Computed values

LaCuS2 (space group P21/c) by DFT (r2SCAN) -> density ρ 5.35 g/cm3, signed distance to the hull of all other phases (positive above) 12 meV per atom, atomisation energy per atom 5.12 eV per atom [measured: density 5.29 g/cm³ (monoclinic, single crystal, directly measured density)]
TlAsSe3 (space group P21), (001) surface by the study of adsorption in HSE06 (starting from r2SCAN+rVV10's structures) -> O adsorption energy (HSE06) 1.65 eV, S adsorption energy (HSE06) 0.84 eV, difference in adsorption energies (O minus S) at the HSE06 level 0.81 eV
triclinic Ba$_8$F$_{32}$Ni$_7$Pb (space group #1) by r2SCAN+U (remark: the magnetic order is undecided) -> net magnetic moment μ 0.04 μB per atom
orthorhombic Dy$_4$Se$_7$ (space group #50) by hybrid DFT (HSE06) (remark: 4f levels left out) -> calculated band-gap energy 0.00 eV
Be2Ge2AsP3 (space group C2), interstitial H by the study of a defect in DD-RSH-CAM (with r2SCAN's lattice and size correction) -> E$_A$ − E$_{VBM}$ of the defect (DD-RSH-CAM) 1.22 eV, depth of the deepest CTL from the closest band edge (DD-RSH-CAM functional) 0.33 eV, DD-RSH-CAM donor ionization energy of interstitial hydrogen (level below E$_C$) 0.33 eV, DD-RSH-CAM formation energy of H_i⁺ at the VBM referenced to H$_2$ gas 1.05 eV
tetragonal Cu$_2$MgO$_4$ (space group #141) by r2SCAN+U -> ΔE$_f$ -1.23 eV per atom
BaMgCdSe3 (space group Cmcm) by hybrid DFT (HSE06) -> calculated smallest valence-to-conduction band separation at the same k-point 2.81 eV, calculated band gap including spin-orbit coupling 2.71 eV
orthorhombic Cs$_2$LiO$_4$V (space group #36) by hybrid DFT (HSE06) -> calculated band-gap energy 5.63 eV [measured: band gap 3.7 eV (orthorhombic Cmc21, powder, UV-vis-NIR diffuse reflectance)]
tetragonal SSr$_2$Te (space group #123) by r2SCAN+rVV10 -> shear elastic modulus 28 GPa, elastic modulus (E) 69 GPa
LaFeTeO6 (space group P-31c) by DFT (r2SCAN) -> volume per atom 13.6 Å³ per atom
(10$\bar{1}$) monoclinic Mo$_{17}$N$_{36}$Ru surface (space group #8) by DFT (r2SCAN) (remark: may be polar) -> specific surface energy 2.13 J m-2
orthorhombic La$_9$Ni$_5$O$_{19}$ (space group #42) by Slack's formula on r2SCAN+U's elastic constants -> κ$_L$ (Slack, 300 K) 3.1 W/m·K
B20 GaPd by DFT (r2SCAN) -> net magnetic moment μ 0.00 μB per atom
tetragonal AlFO$_4$Sr$_3$ (space group #140) by DFT (r2SCAN) -> ΔE$_f$ -3.36 eV per atom
orthorhombic BNTi$_2$ (space group #63) by DFT (r2SCAN) -> elongation of the Wulff polyhedron 1.03, flatness of the crystal's equilibrium form 1.027, area fraction of the dominant facet family in the Wulff shape 68 %, average surface energy γ$_{avg}$ of the Wulff particle 2.12 J m-2, formation energy of a 5-nanometer particle -1.257 eV per atom
triclinic Sb(N$_3$)$_3$ (antimony triazide) (space group #2) by DFT (r2SCAN) -> ε$_∞$ (r2SCAN) 3.85
trigonal Bi$_4$GeSe$_7$ (space group #164) by r2SCAN+D4 -> density ρ 7.17 g/cm3, signed distance to the hull of all other phases (positive above) 17 meV per atom
trigonal Ta$_2$N (ditantalum nitride) (space group #162), single hafnium impurity atom by DFT (r2SCAN) -> enthalpy of dissolution per Hf atom -1.07 eV, enthalpy of dissolution per Hf atom at saturation 0.06 eV, misfit volume of Hf 2.3 Å3
ScNi2Ga (space group P63/mmc), (0001) surface, no spin by DFT (r2SCAN) -> specific surface energy 1.56 J m-2
CaSb2Te4 (space group R-3m), start: r²SCAN by GW (G0W0@r2SCAN) -> calculated band-gap energy 0.96 eV
tetragonal CdSe$_4$Zn$_3$ (space group #121) by r2SCAN+rVV10 -> shear elastic modulus 25 GPa, elastic modulus (E) 66 GPa
cubic Si$_3$Y$_4$ (space group #220), Se$_{i}$ defect by DFT (r2SCAN) -> change in the cell's net magnetic moment due to a single selenium interstitial 0.00 μ_B
triclinic AlCu$_8$Ga$_7$O$_{16}$ (space group #1) by DFT (r2SCAN) -> bulk modulus B 75 GPa
(230) orthorhombic Cd$_2$N$_4$SiSn surface (space group #31) by DFT (r2SCAN) -> specific surface energy 1.43 J m-2